## C49 zirconium disilicide
r2SCAN results
unit cell dimension a: 3.688 Å
unit cell dimension b: 14.86 Å
c: 3.666 Å
ρ: 4.870 g/cm3
mean nearest-neighbour (NN) spacing: 2.571 Å
measured: a = 3.72, b = 14.76, c = 3.67 Å (diffraction, on the paper's own axes), density 4880 kg/m³ (orthorhombic)